Computed values

- potassium arsenite in Cc, (110) slab: r2SCAN meta-GGA (remark: may be polar) surface formation energy 0.32 J/m2
- CaAl12Si4O27 in P-3: r²SCAN+rVV10 atomic volume 8.8 Å³ per atom
- copper(II) hexafluoroantimonate in P-1, (100) slab: r²SCAN+rVV10 surface formation energy 0.26 J/m2
- MnRhSi in Pnma: r2SCAN meta-GGA formation energy -0.72 eV/atom
- RbGa3 in I-4m2: HSE06 hybrid DFT calculated band gap Eg 0.57 eV
- La3Mg3Ni2 in C2/m: r2SCAN meta-GGA shear modulus of elasticity 21 GPa, elastic modulus (E) 54 GPa
- Ti4C3O in R-3m, (01-15) surface: r2SCAN meta-GGA vacuum work function 3.70 eV
- silicon monoselenide in Pnma: AFQMC on cohesion (with the RPA's size correction) E_coh (AFQMC) 3.689 eV/atom, correlation share of E_coh 55 %
- Mg3(BO3)(OH)2F in Pm: HSE06 hybrid DFT calculated min. direct gap 5.90 eV
- Sr3Rh4Pb13 in Pm-3n: r2SCAN meta-GGA atomic volume 26.5 Å³ per atom [measured: volume = 25.40 Å³/atom (diffraction)]
- MgZr2Ag in P4/mmm, reaction: uptake_H2: the RPA on a reaction (on r²SCAN's orbitals, with some energies from r²SCAN) (remark: with the correction of another form of a product) RPA energy released on H2 uptake 2.37 eV per molecule
- LaHfCo6B4 in Pmmm: r2SCAN meta-GGA formation energy -0.36 eV/atom